DFT results

When SrAl₂Se₂S₂ [C2] is calculated with HSE06, the enthalpy of formation is -1.5 eV per atom.

We ran r2SCAN on TiCo₅Si₂ [P4/mmm] and found that its magnetic moment per atom is 0.8 Bohr magnetons per atom.

We ran r2SCAN on NaCl-type LuTe (spin-restricted) and found that its atomic volume is 27 Å³/atom. Measurements on LuTe (Fm-3m) find a volume of 26.48 Å³/atom (diffraction).

When LiNiO2 [P2/c] (double counting: following, kelvin: 600) is calculated with PBEsol+DMFT at 600 K, the magnetic-ion share of the DOS at whichever edge of that gap has the smaller share is 1 %.

We ran r2SCAN on Hf2RuIr [Fm-3m] and found that its atomic volume is 17 Å³/atom.

When LaCrS₃ [Pnma] is calculated with r2SCAN, the maximum altermagnetic splitting ΔE_max is 0.20 eV, the average AM spin splitting is 0.026 eV and the energy gain of the most stable altermagnetic configuration over the lowest non-altermagnetic one is 1.3 meV per magnetic atom.

We ran r2SCAN on CaOsSi [P4/nmm] and found that its mass density is 7.07 g/cm3, its energy relative to competing phases is -31 meV atom⁻¹, its energy of cohesion is 5.50 eV per atom and its electronic DOS g(E_F) is 0.37 per eV per atom.

When Rb4Ra2SnAs4 [Cc] is calculated with r²SCANh, the computed VBM–CBM gap is 1.1 eV.

We ran PBE on half-Heusler TiNiSi (spin-restricted) and found that its mass density is 5.15 g/cm3 and its energy of cohesion is 5.63 eV per atom.

We ran r²SCAN+rVV10 on CsCrI₃ [C2/c] and found that its maximum local magnetic moment is 3.67 μB, its saturation magnetisation μ_0M_s is 0.00 T and its FM stabilisation energy against the most favourable competing order is -9 meV per magnetic atom. As measured, CsCrI3 (β, Pbcn) has an ordered moment of 3.16 μB (for Cr, 1.2 K, neutron diffraction).

When CsLuSnS₄ [R3̄] is calculated with r²SCAN+rVV10, the mass density is 3.87 g/cm3 and the energy of cohesion is 4.41 eV per atom.

We ran r2SCAN on monoclinic Ba₂BiSbO₆ and found that its atomic volume is 16 Å³/atom. In the lab, it shows a volume of 15.54 Å³/atom (diffraction).

We ran r2SCAN on Ca₂MnVO₆ [P2₁/c] and found that its maximum local magnetic moment is 2.25 μB, its saturation magnetisation μ_0M_s is 0.22 T and its absolute value of the spin polarization at E_F is 100 %.

When GdRh₂GeSi [I4mm] is calculated with PBE, the enthalpy of formation is -1.0 eV per atom.

We ran r²SCAN+rVV10 on Li2PtI6 [P-31m] and found that its computed VBM–CBM gap is 1.4 eV.

We ran r2SCAN on BaNi₂Sb₂ [P4/nmm] and found that its shear modulus is 31 GPa and its modulus of elasticity in tension is 82 GPa.

We ran r²SCAN+rVV10 on Ra₃IBr₅ [Imm2] and found that its enthalpy of formation is -2.4 eV per atom.

We ran r²SCANh on InAlP2 [Pna21] and found that its computed minimum direct band gap is 2.62 eV, its mass density is 3.71 g/cm3 and its energy relative to competing phases is 4 meV atom⁻¹. In experiments on Al0.5In0.5P (alloy, F-43m), the smallest direct gap is 2.61 eV (film, 6e+17 carriers per cm³, p-type cladding layer in laser structure, photoreflectance).

We ran r²SCAN+U on Ba3V4O12 [Cmm2] and found that its maximum local magnetic moment is 0.65 μB, its saturation magnetisation μ_0M_s is 0.00 T and its FM stabilisation energy against the most favourable competing order is -31 meV per magnetic atom.

When vacancy-ordered double perovskite Cs₂TeBr₆ is calculated with HSE06, the computed VBM–CBM gap is 2.6 eV. When Cs2TeBr6 (Fm-3m) is measured, the optical gap is 2.68 eV (powder, UV-visible absorption).

When K3Ac2Te4I [P21/m] is calculated with r²SCAN+rVV10, the computed minimum direct band gap is 2.26 eV.

When BaLaBiNiO₆ [I4̄] is calculated with r²SCAN+U, the maximum local magnetic moment is 1.67 μB, the saturation magnetisation μ_0M_s is 0.00 T and the FM stabilisation energy against the most favourable competing order is -38 meV per magnetic atom.

We ran r2SCAN on AlF₃ [Cmmm] and found that its computed VBM–CBM gap is 8.6 eV. In the lab, AlF3 (R-3c) shows a band gap of 11.0 eV (approximate value).

We ran r2SCAN on FeCoP2 [Pmc21] and found that its enthalpy of formation is -0.5 eV per atom.

We ran r²SCAN+rVV10 on Co(OH)F [Pmn2₁] and found that its maximum altermagnetic splitting ΔE_max is 0.20 eV, its average AM spin splitting is 0.021 eV and its energy gain of the most stable altermagnetic configuration over the lowest non-altermagnetic one is 8.5 meV per magnetic atom.

When La4C2I5 [Immm] is calculated with r²SCAN+rVV10, the atomic volume is 32 Å³/atom.

When Ba₂AuO₂Cl [R3̄m] is calculated with HSE06, the computed minimum direct band gap is 3.52 eV.

When YFe4Si2 [Pnnm] is calculated with PBE, the enthalpy of formation is -0.5 eV per atom.

When Rb₄N₅(N₃)I₂ [Pmm2] is calculated with r²SCAN+rVV10, the mass density is 3.29 g/cm3, the energy relative to competing phases is 106 meV atom⁻¹ and the energy of cohesion is 3.72 eV per atom.

We ran r²SCAN+U on Cs₂NiF₆ [Fm3̄m] and found that its mass density is 4.14 g/cm3 and its energy relative to competing phases is -108 meV atom⁻¹.

When Li₃AlF₆ [R3] is calculated with TASK, the computed difference between the minimum direct gap and the fundamental gap with the TASK functional is 0.05 eV.

When Li₂Ca₂Cu₃As₃ [P6₃/mmc] is calculated with r²SCAN+rVV10, the magnetic moment per atom is 0.0 Bohr magnetons per atom.